Simulation summary

At the PBEsol level, a substitutional Zn impurity at the Al site (Zn(Al)) (site 2 of 3) in ordered In₀.₂₅Al₀.₇₅P (space group Pm) (1 out of 12) shows a substitution energy of 1.43 eV. At the r2SCAN level, the (100) surface of YAsO (space group Imm2) (9.8 Å film) (remark: doubtful: the cell's symmetry or starting geometry may have kept it from a lower structure) shows a work function of 3.94 eV. At the HSE06 level, Y₂ScInN (yttrium scandium indium nitride) (space group P4/mmm) shows a theoretical band gap of 0.00 eV. At the PET-OMAD-S (machine-learned potential) level, a neutral Ca-on-Zn antisite (Ca(Zn)) (7-fold site) in Ca₂Zn₆Si₃ (calcium zinc silicide) (space group P31m) (33 atoms per supercell, pure elements as reference) shows a formation energy of 0.87 eV. At the HSE06 level, the (100) facet of CaY₃Zr₂N₆ (calcium yttrium zirconium nitride) (space group C2/m) (21.3 Å slab) shows a work function of 2.34 eV. At the r2SCAN level, a (101̄0)-oriented slab of intermetallic CaSn₂ (about 12 Å thick, with germanium in place of the outermost tin) shows a density of states within about 0.2 eV of the Fermi level of 0.512 states/eV per atom. According to HSE06+D3, a nanosheet of ZrSnS₄ (zirconium tin sulfide) (space group C2/c) (2 ML) has a mean electron effective mass of 0.47 electron masses. According to HSE06, the (100) facet of Mg₂CuInS₄ (magnesium copper indium sulfide) (space group I4̄2m) (11.2 Å slab) has a theoretical smallest direct gap of 2.530 eV. At the PBEsol level, a neutral Zr-site vacancy (V(Zr)) in intermetallic ScZrIrAg (space group F4̄3m) (32 atoms per supercell, pure elements as reference) shows a formation energy of 1.24 eV. At the GAM level, a neutral Pd vacancy in ScPdAuAg (space group I-4m2) (32-atom cell) shows a density of states within about 0.4 eV of the Fermi level of 0.490 states/eV per atom. According to HSEsol, a neutral Cu-site vacancy (V(Cu)) (next to 3 As) in Ca₂Cu₂AsSb (space group P6̄m2) (24-atom simulation cell) has a density of states within about 0.4 eV of the Fermi level of 0.119 states/eV per atom. At the r2SCAN level, Nb₄SnC₂P (space group P6̄m2) shows a density of states within about 0.2 eV of the Fermi level of 0.416 states/eV per atom. According to r2SCAN, Fe substituting for Mg (site 2 of 3) in wadsleyite (Mg2SiO4) (space group Imma) (1 in 16) has a net spin moment of the cell of 4 μB and a largest spin moment on one atom of 3.485 μB. According to HSE06, Re substituting for Nb in Nb3Ir (space group Pm-3n) (1 in 24) has a substitution energy of 0.62 eV. At the r2SCAN level, a neutral Se-site vacancy (V(Se)) in Ti₃PtSe₆ (titanium platinum selenide) (space group R3̄) (30-atom simulation cell) shows a mean outward shift of the defect site's first shell of neighbours of 0.170 Å and a largest shift of a host atom of 0.435 Å. At the HSE06 level, the (101) facet of intermetallic Fe₃Pt₂Pd (space group P4/mmm) (10.4 Å slab) shows a theoretical band gap of 0.00 eV. According to r2SCAN, a substitutional Cd impurity at the In site (Cd(In)) in In₆Ga₂PtO₈ (indium gallium platinum oxide) (space group Fm3̄m) (1 out of 12) has a net spin moment of the cell of 1 μB and a largest spin moment on one atom of 0.066 μB. According to LDA, the (001) facet of rock salt yttrium monosulphide (10.9 Å slab) has a theoretical band gap of 0.00 eV. In the lab, bulk YS (Fm-3m) shows a band gap of 0 eV (a metal, no gap). According to r2SCAN+D3(BJ), a neutral S vacancy (site 6 of 6) in TaMoS3Te (space group Pm) (24-atom cell, from the pure elements) has a formation energy of 3.31 eV. According to MACE-MPA-0 (machine-learned potential), Hg₂As₃Br (space group C2/c) has a formation energy of -0.17 eV per atom. According to r2SCAN, a substitutional Y impurity at the La site (Y(La)) in intermetallic La₂Rh₂In (space group P4/mbm) (1 out of 12) has a lattice constant a of 7.683 Å, a lattice constant c of 3.933 Å, a mean distance from the doped site to its 6 nearest neighbours of 2.978 Å and a change in volume per atom of -0.829 %. At the PBEsol level, the (0001) facet of Ba₃RuN₃ (barium ruthenium nitride) (space group P6₃/m) (10.9 Å slab) shows a surface energy of 0.53 J/m². At the r2SCAN level, Ni₂AlSi₂Ge (space group P2₁) shows a mean distance from Ge to its 4 nearest neighbours of 2.458 Å and a mean distance from Si to its 4 nearest neighbours of 2.393 Å. At the r2SCAN+SOC level, the (010) surface of TiAlNb2C4 (space group C2/m) (6.2 Å film) shows a surface energy of 3.21 J/m². At the r2SCAN+SOC level, the (11-20) surface of Ba2AuSi (space group R3m) (6.7 Å film) shows a work function of 2.40 eV. According to PET-MAD-S 1.6 (machine-learned potential), a substitutional Au impurity at the Ag site (Au(Ag)) (14-fold site) in intermetallic LaAg₈Cu₄ (space group C2/m) (1 out of 16) has a substitution energy of -0.37 eV. According to PBEsol, neutral interstitial H (Hᵢ) in SrSbAsO₆ (space group P312) (27-atom simulation cell) has a net spin moment of the cell of 0.998 μB and a largest spin moment on one atom of 0.182 μB. At the PET-MAD-S 1.6 (machine-learned potential) level, Rh₅Zn₄Si (rhodium zinc silicide) (space group P4/mmm) shows a formation energy of -0.58 eV per atom. According to N12, Ti substituting for Sb in a sheet of Cu2Sb2S5 (1 in 8) (remark: doubtful: it includes the strain energy of another functional's geometry) has a substitution energy of -3.37 eV. At the vdW-DF2 level, a sheet of SiSbTe3 (space group R-3) (2 layers) shows a theoretical band gap of 0.91 eV. In the lab, bulk SiSbTe3 (R-3) shows a band gap of 0.6 eV (powder, optical absorption edge). At the LDA level, the (101̄0) facet of GaAl₂As₃ (gallium aluminum arsenide) (space group P6₃mc) (6.9 Å slab) shows an electron affinity of 4.16 eV. According to r2SCAN, the (110) facet of intermetallic MnCo₅Ga₄ (space group P4/mmm) (8.0 Å slab) (remark: doubtful) has a work function of 4.78 eV.